chalcopyrite silver gallium sulfide (110) surface (I-42d, no. 122), film 4.1 angstroms in thickness | DFT (PBEsol) | valence band maximum below the vacuum level 6.36 eV
TiO2 (titanium dioxide), slab cut parallel to the (001) plane, thickness ≈ 9 Å | DFT (PBE) | valence band maximum below the vacuum level 6.31 eV
SnGeSeTe (Pmc21), sheet, 3 layers | PBE0@PBE (remark: doubtful) | valence band maximum below the vacuum level 4.87 eV
Ga2TeSe (P-3m1, no. 164), two-dimensional crystal, 3 layers thick | optB86b-vdW (remark: doubtful) | valence band maximum below the vacuum level 4.99 eV
4H-gallium selenide, two-dimensional crystal, 2 layers thick | r2SCAN+D3(BJ) | valence band maximum below the vacuum level 5.74 eV; vs experimental value: GaSe (P-6m2): ionisation energy = 5.4 eV (ultraviolet photoemission in ultrahigh vacuum)
SnSSe (P-3m1, no. 164), two-dimensional crystal, 3 layers thick | PBE+D3(BJ) (remark: doubtful) | valence band maximum below the vacuum level 6.31 eV
3C-aluminum nitride (110) surface, film 9.3 angstroms in thickness | DFT (PBE) | valence band maximum below the vacuum level 5.67 eV; vs experimental value: AlN (P63mc): ionisation energy = 9.5 eV (air-exposed epitaxial film, unchanged after sputter and anneal, synchrotron ARUPS)
BiSbSTe2 (R3m), sheet, 1 layer | LDA+SOC | valence band maximum below the vacuum level 5.22 eV
Bi2O2Se (bismuth oxyselenide) (I4/mmm, no. 139), (101) facet, film 7.5 angstroms in thickness | DFT-LDA | valence band maximum below the vacuum level 5.05 eV; vs experimental value: Bi2O2Se (I4/mmm): ionisation energy = 5.1 eV (n-type, valence band level)
Y2O3 (P-421c), (001) surface, 8.8 Å film | optB88-vdW | valence band maximum below the vacuum level 4.08 eV
CaGe2 (calcium digermanide) (P6_3mc, no. 186), (11-20) facet, film 8.0 angstroms in thickness | DFT (PBEsol) | valence band maximum below the vacuum level 4.20 eV
wurtzite magnesium telluride (10-10) surface, film 7.9 angstroms in thickness | PBE+D3(BJ) | valence band maximum below the vacuum level 5.80 eV